Calculations on monoclinic C2N2O6S2 (#15) (pressurized to 6 GPa) with HSE06+D3(BJ) yield a volume of 10.5 Å³/atom.
Calculations on rhombohedral intermetallic AgNi3Cu3Al (#160) with rev-vdW-DF2 (remark: doubtful: it includes the strain energy of another functional's geometry) yield an energy of formation of -0.06 eV/atom.
With GGA-PBEsol, we obtain for orthorhombic potassium thallium arsenide K2TlAs (#38) an energy of formation of -0.28 eV/atom.
Calculations on tetragonal Ag2AlBSe4 (#82) with vdW-DF2 yield an energy of formation of -0.41 eV/atom.
Calculations on tetragonal intermetallic CaScTl6 (#123) with vdW-DF-C09 yield a density of states within about 0.2 eV of the Fermi level of 0.672 states/eV per atom.
With M06-HF, we obtain for rhombohedral KAg2PCl6 (#146) a theoretical smallest direct gap of 9.425 eV.
Experimentally, C5H9NO3S (P1) at ambient pressure has a highest zone-centre phonon of 3390 cm⁻¹ (FTIR). Calculations on triclinic C5H9NO3S (#1) (pressurized to 1.5 GPa) with rVV10 (remark: without LO-TO splitting) yield a top optical phonon of 3339 cm-1.
Calculations on MoMnNi6 (P-6m2) with MACE-MPA-0 (machine-learned potential) yield a shear modulus (Hill average) of 89.77 GPa, a Young's modulus (Hill average) of 235.1 GPa, an elastic constant C11 of 344.9 GPa, an elastic constant C12 of 151.2 GPa, an elastic constant C13 of 125.3 GPa and an elastic constant C33 of 359.8 GPa.
With PET-OMAD-S (machine-learned potential), we obtain for hexagonal magnesium molybdenum nitride MgMoN2 (#187) a bulk modulus of 222 GPa.
Calculations on cubic molybdenum cobalt iridium germanide MoCoIrGe (#216) with OFR2 yield a volume of 13.2 Å³/atom.
Calculations on monoclinic Si2SO3 (#5) (C2-ordered, unlike-pair fraction 38%) with RPA@r2SCAN yield an energy of formation of -2.46 eV/atom.
Calculations on tetragonal magnesium cadmium mercury selenide MgCd2Hg2Se5 (#119) (+0.8% (001) biaxial strain) with PET-OMAD-S (machine-learned potential) yield an energy relative to the unstrained cell of 0.399 meV/atom and a mean in-plane stress, positive in tension of 0.286 GPa.
With PET-OMAD-S (machine-learned potential), we obtain for orthorhombic GeSc2S4 (#69) an energy relative to the I-4m2 order of 31.25 meV/atom.
With rigid-ion Morse (force field), we obtain for tetragonal calcium titanate (uniaxially strained by +0.75% along [110]) a lowest optical phonon at the zone centre (negative if imaginary) of -96.93 cm⁻¹.
With MEAM (force field), we obtain for cubic palladium (#225) (+1.5% (111) biaxial strain) an energy relative to the unstrained cell of 5.353 meV/atom and a mean in-plane stress, positive in tension of 3.688 GPa.
Calculations on tetragonal intermetallic ScAuHg (#123) with GGA-PBEsol yield an elastic constant C33 of 160.7 GPa, an elastic constant C44 of 45.90 GPa and a Poisson's ratio (Hill average) of 0.361.
Calculations on monoclinic GaB3NPAs2 (#8) with MGGAC yield a hole mass (harmonic mean over directions) of 0.320 m_e and a median energy of the optical transitions of 6.187 eV.
Calculations on rhombohedral potassium hexafluoroantimonate (#148) with N12 (remark: without LO-TO splitting) yield a top optical phonon of 653 cm-1.
With SevenNet-l3i5+D3(BJ) (machine-learned potential), we obtain for trigonal Hf4ZrS9Se (#156) an energy of formation of -1.65 eV/atom.
Calculations on orthorhombic barium nickel germanide BaNiGe2 (#63) (keeping the CaNiGe2 lattice) with SOGGA yield a density of states within about 0.2 eV of the Fermi level of 0.597 states/eV per atom.
With LDA, we obtain for trigonal Al3B3N4Sb2 (#156) (remark: doubtful: it includes the strain energy of another functional's geometry) an energy of formation of -0.43 eV/atom.
With GGA-PBEsol, we obtain for tetragonal aluminum hafnium niobium oxide AlHf2NbO8 (#119) (-0.8% (001) biaxial strain) a volume of 11.9 Å³/atom.
With optB88-vdW, we obtain for alpha-nickel molybdate (#12) a net moment of 0.33 μB/atom.
Calculations on monoclinic strontium orthostannate (#14) with SevenNet-0 (machine-learned potential) yield a volume of 17.1 Å³/atom.